At the HSE06+D3(BJ) level, tetragonal SrAs<sub>4</sub>O<sub>6</sub>Br<sub>2</sub> [I4/mmm] (remark: doubtful) shows a theoretical E<sub>g</sub>^dir of 1.621 eV.
According to GW (G0W0@PBE), HgBr2 [Cmc21] (at 4.5 GPa) has a theoretical E<sub>g</sub>^dir of 2.427 eV. As measured, HgBr2 (Cmc21) at ambient pressure has a band gap of 3.3 eV.
According to HSE06+D3, LaFCl2 [R3m] (remark: doubtful: two programs disagree under rev-vdW-DF2) has a theoretical E<sub>g</sub>^dir of 6.197 eV.
At the optB88-vdW level, orthorhombic BaInGaO<sub>4</sub> [Imma] shows a theoretical E<sub>g</sub>^dir of 1.744 eV.
At the HSE06@PBE level, rhombohedral Zn<sub>2</sub>Ga<sub>3</sub>AlO<sub>8</sub> [R-3m] shows a theoretical E<sub>g</sub>^dir of 4.765 eV.
According to HSE06+D3(BJ), orthorhombic Sb<sub>2</sub>Te<sub>3</sub> (antimony telluride) [Fmm2] has a theoretical E<sub>g</sub>^dir of 0.351 eV.
According to evGW0@r2SCAN, rhombohedral GeCl<sub>3</sub> [R-3] (pressurized to 2 GPa) has a theoretical E<sub>g</sub>^dir of 6.915 eV and a median optical excitation energy of 12.23 eV.
According to HSE06+D3, C7BrF4N [Pna21] has a theoretical E<sub>g</sub>^dir of 4.441 eV.
According to HSE06@PBE, rhombohedral ordered Hg<sub>0.5</sub>Mg<sub>0.5</sub>S [R3m] has a theoretical E<sub>g</sub>^dir of 1.694 eV.
At the hybrid DFT (HSE06) level, Bi2O2Se [I4/mmm] (+1.5% shear strain between [001] and [100]) shows a theoretical E<sub>g</sub>^dir of 2.181 eV, an energy difference ΔE with respect to the unstrained lattice of 0.146 meV per atom and a shear component of the stress tensor of 0.169 GPa.
According to HSEsol, monoclinic Fr<sub>4</sub>NaAg<sub>3</sub>S<sub>4</sub> [C2/m] (pressurized to 2 GPa) has a theoretical E<sub>g</sub>^dir of 2.883 eV.
According to PBEsol+D3, monoclinic SO<sub>2</sub> (sulfur dioxide) [P2<sub>1</sub>] has a theoretical E<sub>g</sub>^dir of 2.542 eV.
According to hybrid DFT (HSE06), triclinic Cu<sub>2</sub>CaGeS<sub>2</sub>Te<sub>2</sub> [P1] has a theoretical E<sub>g</sub>^dir of 1.841 eV.
At the HSE06@PBE level, α-cristobalite silica [P4<sub>1</sub>2<sub>1</sub>2] shows a theoretical E<sub>g</sub>^dir of 7.408 eV. In experiments on SiO2 (P42/mnm), the optical gap is 8.75 eV (single crystal, 290 K, optical absorption threshold).
At the rVV10 level, monoclinic C<sub>16</sub>H<sub>8</sub>Br<sub>2</sub>P<sub>2</sub>O<sub>2</sub> [P2<sub>1</sub>/c] (remark: doubtful: the cells may differ in a second way, such as a distortion that only some of them made, so their differences needn't come from the stated change) shows a theoretical E<sub>g</sub>^dir of 0.812 eV.
At the hybrid DFT (HSE06) level, rhombohedral Pb<sub>2</sub>SeBr<sub>2</sub> [R-3m] shows a theoretical E<sub>g</sub>^dir of 2.034 eV.
According to MN12-SX, rhombohedral NiCdF<sub>6</sub> [R-3] (uniaxial strain ε = +2% along [0001]) has a theoretical E<sub>g</sub>^dir of 4.357 eV.
At the DFT (r2SCAN) level, orthorhombic Ba<sub>3</sub>ZrTi<sub>2</sub>O<sub>9</sub> [Pmm2] (pressurized to 6 GPa) shows a theoretical E<sub>g</sub>^dir of 2.940 eV.
According to PBE0, tetragonal MgZrF<sub>6</sub> (magnesium hexafluorozirconate) [P4/mmm] ((001)-plane biaxial strain: +1.6%) has a theoretical E<sub>g</sub>^dir of 3.053 eV, an energy difference ΔE with respect to the unstrained lattice of 6.411 meV per atom and a mean in-plane normal stress in the tension-positive convention of 3.660 GPa.
According to DFT (PBEsol), MgCu2TiTe4 [I-42m] has a theoretical E<sub>g</sub>^dir of 0.506 eV.
At the EV93 level, NaBi2S3F [P21/m] shows a theoretical E<sub>g</sub>^dir of 2.202 eV.
According to hybrid DFT (HSE06), Mg2RuH6 [Fm-3m] (at 6 GPa) has a theoretical E<sub>g</sub>^dir of 4.641 eV.
At the rSCAN level, Pb3CdSe2Te2 [R-3m] (-1.5% biaxial strain in the (11-20) plane) shows a theoretical E<sub>g</sub>^dir of 1.023 eV.
According to GW (G0W0@HSE06), trigonal CaAg<sub>2</sub>S<sub>2</sub> [P-3m1] (pressurized to 20 GPa) has a theoretical E<sub>g</sub>^dir of 2.367 eV and a median optical excitation energy of 6.921 eV.